Simulation summary

* Rb₁₃Fe₄O₁₇ (space group P1): DFT-HSE06 magnetic moment per atom 0.15 μB per atom
* Ba₂TlPb₅ (space group Amm2), NSP calculation: r2SCAN+rVV10 calculated density 9.47 g/cm^3, cohesion energy 3.28 eV/atom, D(E_F) 0.58 per eV per atom
* CsTbSe2 (space group P63/mmc): DFT-PBE calculated density 5.63 g/cm^3, formation energy ΔE_cp relative to the most competing phases -74 meV atom⁻¹
* ordered Ta₀.₅Nb₀.₅BO₄ (space group I4̄m2): DFT-r2SCAN formation enthalpy -2.86 eV/atom
* RuGe₄P₄ (space group P1): DFT-r2SCAN formation enthalpy -0.26 eV/atom
* silicon dioxide (space group P6₁): DFT-r2SCAN modulus of rigidity 38 GPa, Young modulus 75 GPa; vs measured: SiO2 (amorphous, fused quartz): shear modulus 31 GPa (293 K), Young's modulus 73 GPa
* lithium fluoroborate (space group I4̄): DFT-HSE06 average volume per atom 15.9 Å^3/atom; vs measured: LiBF4 (P3121): volume 12.67 Å³/atom (200 K, diffraction)
* Li₂RhGa (space group F4̄3m): DFT-PBE modulus of rigidity 34 GPa, Young modulus 90 GPa
* LaPtSi (space group P4/nmm): r2SCAN+rVV10 magnetic moment per atom 0.00 μB per atom
* Ba₃Sr₂Fe₃O₁₂ (space group P1): r2SCAN+U magnetic moment per atom 0.00 μB per atom
* (C₄H₄N₂)(C₂Br₄) (space group P1̄): r2SCAN+rVV10 formation enthalpy 0.15 eV/atom
* L12 ZrPt3 (space group Pm-3m), compare: structure: PBEsol against the same structure PBEsol total energy minus that of the lower structure in the attempt's report 11 meV atom⁻¹
* Cs₂Tl₇F₉ (space group R3): DFT-HSE06 theoretical energy gap 4.13 eV
* calcium metatantalate (space group Pmc2₁), start: r²SCAN: G0W0@r2SCAN G0W0-corrected r2SCAN minimum direct band gap 4.90 eV, G₀W₀/r²SCAN gap difference E_g(direct) − E_g(fundamental) 0.00 eV
* PtIn₂Br₆ (space group Fm3̄m): r2SCAN+rVV10 formation enthalpy -0.57 eV/atom
* Cs₂MgH₄ (space group I4/mmm): DFT-PBE formation enthalpy -0.23 eV/atom